Compound	Space group	System	Method	Remark	Result	experiment
InGa₅P₆	P3m1	shear strain of +3.6% between the [11̄00] and [112̄0] directions	r2SCAN meta-GGA	-	electron band mass 0.19 m_0	-
natrite (Na₂CO₃)	-	+2.4% biaxial strain in (001), no Poisson relaxation	DFT (PBE)	-	strain energy per atom 4.739 meV per atom; direction-averaged in-plane stress σip (positive for tension) 2.857 GPa	-
3R-InSe	-	ε_[112̄0] = +0.8%, uniaxial	PBE+D3(BJ)	-	calculated band-gap energy 0.25 eV	unstrained InSe (layered bulk crystal, polytype not specified, R3m): band gap 1.35 eV (optical transmission)
In3GaAl4O12	R3	at 20 GPa	DFT (PBEsol)	-	electron band mass 0.34 m_0	-
Sn2PtS2Se4	P3m1	-	DFT-LDA	doubtful: it includes the strain energy of another functional's geometry	formation energy -0.41 eV atom⁻¹	-
TiSiC₂	Cm	ε_biax = -1.2% in the (001) plane	DFT (PBE)	-	longest C bond length in the first coordination shell 2.063 Å; out-of-plane strain normal to (001) 0.925 %	-
Pb₂SbNbO₆	Amm2	-	r2SCAN meta-GGA	-	calculated Eg^dir 0.721 eV	-
WSO6	-	sheet	r²SCAN+rVV10	doubtful	N(E) within ~0.2 eV of EF 0.118 states/eV per atom	-